NaPb2IO6 (space group P21/c) by r2SCAN+rVV10 -> volume 13.7 Å³ per atom
NbNi6Te2 (space group I4mm) by r2SCAN meta-GGA -> volume 14.8 Å³ per atom
Cu2AlBSe4 (space group I-4) by r2SCAN+rVV10 -> volume 19.0 Å³ per atom
ZrNbP (space group Pnma) by r2SCAN meta-GGA -> volume 17.1 Å³ per atom [observed: volume = 17.08 Å³/atom (diffraction)]
LiLaNi2Pb2 (space group P-3m1), no spin by r2SCAN meta-GGA -> volume 20.8 Å³ per atom
ScZr4Te8 (space group R-3m) by r2SCAN+rVV10 -> volume 29.2 Å³ per atom
CoIr2 (space group Immm) by r2SCAN meta-GGA -> volume 13.2 Å³ per atom
BaNd2Sc2O7 (space group P42/mnm) by r2SCAN+rVV10 -> volume 14.1 Å³ per atom
BaTm2Te4 (space group Pnma) by r2SCAN+rVV10 -> volume 34.4 Å³ per atom [observed: volume = 34.16 Å³/atom (diffraction)]
CaMg2Bi2 (space group P-3m1) by r2SCAN+rVV10 -> volume 29.7 Å³ per atom [observed: volume = 29.76 Å³/atom (diffraction)]
LaRuSiN (space group P4/nmm) by r2SCAN meta-GGA -> volume 18.8 Å³ per atom
Os3PtAl4 (space group Pmmm) by r2SCAN meta-GGA -> volume 13.6 Å³ per atom